Computed values

## rhombohedral CdSiN2 (R3m, No. 160), -1% equibiaxial strain in (0001)
DFT (PBEsol) results
lowest zone-center optical phonon frequency (negative if imaginary): 112.4 cm⁻¹

## wolframite-type MgWO4 (P2/c), +1.6% biaxial strain in the (100) plane
DFT (PBEsol) results
remark: without LO-TO splitting
top zone-centre optical mode: 894 cm⁻¹
experiment: unstrained MgWO4 (wolframite, P2/c): highest zone-centre phonon 916.8 cm⁻¹ (single crystal, Raman scattering)

## tetragonal Cs3TaO8 (I-42m, No. 121), +1.5% equibiaxial strain in (110)
DFT (LDA) results
remark: doubtful
harmonic average of the effective mass of holes over crystal directions: 3.655 m0

## L12 Fe3Pt, under 3 GPa pressure
DFT (r2SCAN) results
net magnetic moment μ: 2.32 μB/atom
experiment: Fe3Pt (Cu3Au type, Pm-3m) at ambient pressure: saturation moment per atom 2.24 μB (0 K, ordered state)

## orthorhombic YAlO3 (Imma, No. 74), -0.75% axial strain in the [001] direction
DFT (PBEsol) results
remark: without LO-TO splitting
top zone-centre optical mode: 765 cm⁻¹

## orthorhombic TaWN2 (Pmm2, No. 25), (010)-plane biaxial strain: +3%, cell clamped out of plane
DFT (PBE) results
electronic density of states near the Fermi level (within about 0.2 eV): 0.447 states/eV per atom
avg. Fermi velocity vF: 4.638 10⁵ m/s
strain energy: 48.54 meV/atom
average in-plane stress (tensile positive): 22.85 GPa

## BaPbO3 (Imma), -1.5% uniaxial strain along [100], other dimensions held
HSE06@PBE results
calculated direct band gap: 0.515 eV

## monoclinic Ag3AsS3 (C2/c, No. 15), -2% axial strain in the [001] direction
mBJ results
harmonic average of the effective mass of holes over crystal directions: 1.633 m0

## trigonal TiVCN (P3m1, No. 156), in the TiNbCN lattice
TPSS results
net magnetic moment μ: 0.28 μB/atom

## TiSe2, sheet, -1.5% biaxial strain in its plane
DFT (PBEsol) results
lowest zone-center optical phonon frequency (negative if imaginary): 136.7 cm⁻¹

## WSe3 (P4/mbm), -0.75% biaxial strain in the (001) plane
PBE+D3(BJ) results
volume per atom: 33.1 Å³ per atom

## tetragonal MnCoAs (P4/nmm, No. 129), +2% equibiaxial strain in (001)
MACE-MPA-0 (machine-learned potential) results
volume per atom: 14.1 Å³ per atom

## CuCdAsBr, two-dimensional crystal, in the CuZnAsBr lattice
DFT (PBE) results
electronic density of states near the Fermi level (within about 0.2 eV): 0.238 states/eV per atom

## trigonal Pb2CaI6 (P3m1, No. 156), (0001)-plane biaxial strain: +1.5%, cell clamped out of plane
PBE+D3(BJ) results
electron effective mass m*: 0.36 m0

## orthorhombic PbGe2SiO8 (Cmm2, No. 35)
DFT (PBEsol) results
volume per atom: 10.1 Å³ per atom

## tetragonal Ba2TiO4 (I4/mmm, No. 139)
DFT (PBEsol) results
lowest zone-center optical phonon frequency (negative if imaginary): -88.21 cm⁻¹
average high-frequency dielectric constant: 5.274